YAu2Ga2 [I4/mmm, no. 139] / r2SCAN / a-axis lattice constant 4.032 Å / unit cell dimension c 12.12 Å
LaScO2S [Cmcm, no. 63] / SevenNet-0 (machine-learned potential) / E_f -3.02 eV/atom
MgCd2Se3 [Cm], neutral Se vacancy (site 6 of 6), 24-atom cell, from the pure elements / HSE06 (remark: doubtful: it includes the strain energy of another functional's geometry) / defect formation energy 3.24 eV
MgPd5Ag4 [P4/mmm, no. 123], (110) surface, 8.9 Å film / r2SCAN / DOS within ~0.2 eV of EF 0.300 states/eV per atom
portlandite (CaH2O2), neutral O-site vacancy, 45-atom cell, from the pure elements / r2SCAN (remark: doubtful: it includes the strain energy of another functional's geometry) / defect formation energy 4.24 eV
In3AlAs2Sb2 [Amm2, no. 38], neutral interstitial F atom, 32-atom cell, from the pure elements / LDA (remark: doubtful: it includes the strain energy of another functional's geometry) / defect formation energy -3.55 eV
Mg2GeO4 [Fddd, no. 70], (001) surface, 10.8 Å film / HSE06 / theoretical minimum direct energy gap 4.648 eV; vs measured: Mg2GeO4 (spinel, Fd-3m): optical gap = 5.1 eV (film, spectroscopic ellipsometry)
Zr5TaGe4 [P4/m, no. 83] / vdW-DF-C09 / DOS within ~0.4 eV of EF 0.636 states/eV per atom
W8Ge2GaSi13 [Imm2], far pair / r2SCAN / DOS within ~0.4 eV of EF 0.191 states/eV per atom
Al3Sc6InGa2N12 [P-1] / r2SCAN / E_f -1.42 eV/atom
WMoSe2Te2 [C2/m, no. 12] / LDA / theoretical minimum direct energy gap 1.092 eV
Mg2VRh5B2 [P4/mbm, no. 127], neutral Mg-site vacancy, 40-atom cell, from the pure elements / PET-OMat-S (machine-learned potential) / defect formation energy 2.52 eV
Zn2PN3 [Cm, no. 8] / PBEsol (remark: doubtful: it relaxed to a cell whose proportions differ from the given one's by over 8%) / theoretical widest DOS gap near the Fermi level EF 2.671 eV / theoretical energy separation between the highest filled and lowest empty states 2.671 eV; vs measured: Zn2PN3 (Cmc21): band gap = 3.7 eV (powder, diffuse reflectance)
TiTa3V8 [P3m1], neutral V vacancy (site 2 of 4), 36-atom cell, from the pure elements / PBEsol / defect formation energy 2.26 eV
W2N3 [P63/mmc], O substituting for N (3-fold site), 1 in 24 / LDA (remark: doubtful: it includes the strain energy of another functional's geometry) / ΔE_sub -3.16 eV
Hf2Pt2InSb [I-42d, no. 122] / vdW-DF-cx / cell volume per atom 21.3 Å3/atom
Cu3Au-type MnNi3 / rSCAN / theoretical E_gap 0.00 eV; vs measured: band gap = 0 eV (ordered fcc, metallic, no gap)
Pt5S5Se4Te [P3m1, no. 156] / PBEsol / DOS within ~0.4 eV of EF 0.262 states/eV per atom
ZrSnPtS6 [Cm, no. 8] / rVV10 / E_f -0.86 eV/atom
LiFeO3 [Pnna], (100) surface, 4.8 Å film / PBEsol (remark: not the ground state) / DOS within ~0.2 eV of EF 0.531 states/eV per atom / spin polarisation in the vicinity of the Fermi level -14.14 %
Ir4Ni5 [I4/mmm, no. 139] / r2SCAN / a-axis lattice constant 7.805 Å / unit cell dimension c 3.621 Å / crystallographic density Dx 15.99 g/cm³ / mean nearest-neighbour distance 2.575 Å / shortest interatomic distance 2.573 Å
LiNbO3-type ZnTiO3, substitutional Cd on the Zn site, 1 in 8 / SCAN+rVV10 / theoretical widest DOS gap near the Fermi level EF 3.280 eV / theoretical energy separation between the highest filled and lowest empty states 3.280 eV; vs measured: undoped ZnTiO3 (R-3): band gap = 3.1 eV
ThCd2 [P6/mmm, no. 191] / PBEsol / DOS within ~0.4 eV of EF 0.764 states/eV per atom
MnRh2Ga [Fm-3m, no. 225], (110) surface, 4.2 Å film / PBEsol+DMFT / largest local d moment surviving at long times in the paramagnet 4.053 μ_B / instantaneous d-shell moment (maximum over sites) 4.142 μ_B
KTaO3 [Pm-3m, no. 221] / vdW-DF-cx / Voigt–Reuss–Hill shear modulus 129.3 GPa / Hill-averaged Young's modulus 319.4 GPa / single-crystal elastic constant C11 451.4 GPa / single-crystal elastic constant C12 75.79 GPa / single-crystal elastic constant C44 100.3 GPa / Poisson's ratio from the Hill-averaged bulk and shear moduli 0.235; vs measured: shear modulus = 124 GPa, Young's modulus = 316 GPa, C11 = 431 GPa (cubic, single crystal, 298 K), C12 = 103 GPa (cubic, single crystal, 298 K), C44 = 99 GPa (cubic perovskite, single crystal, Brillouin scattering), Poisson's ratio = 0.27
Pd2CuAl [I4/mmm] / HSE06 (remark: doubtful: it includes the strain energy of another functional's geometry) / E_f -0.79 eV/atom
BaRh2In [P6_3/mmc, no. 194], (10-10) surface, 4.0 Å film / BEEF-vdW (remark: doubtful: it includes the strain energy of another functional's geometry) / γ_surf 1.00 J/m²
TiCu3 [P6_3/mmc, no. 194], substitutional Li on the Cu site, 1 in 18 / PBEsol / DOS within ~0.4 eV of EF 0.885 states/eV per atom
BaSr8Ca4, (100) thin film, about 7 Å thick (on the ordered crystal's own axes), with Na for the outermost Ca / r2SCAN (remark: doubtful) / DOS within ~0.2 eV of EF 1.059 states/eV per atom
GaAl3P2As2 [R3m, no. 160], neutral interstitial Cu atom, 32-atom cell / HSE06 / theoretical widest DOS gap near the Fermi level EF 1.695 eV / theoretical energy separation between the highest filled and lowest empty states 0.000 eV
LaSc5Zn4, (101) thin film, about 10 Å thick (on the ordered crystal's own axes), with Mg for the outermost Sc / PBEsol / WF 3.61 eV
MgTi2FeIr2Ga2 [P-4m2, no. 115], neutral antisite Ti on the Ir sublattice (8-fold site), 32-atom cell / r2SCAN / DOS within ~0.4 eV of EF 0.576 states/eV per atom / spin polarisation in the vicinity of the Fermi level -1.21 % / net spin magnetization integrated over the cell 8.339 μ_B / highest spin moment of any atom 2.046 μ_B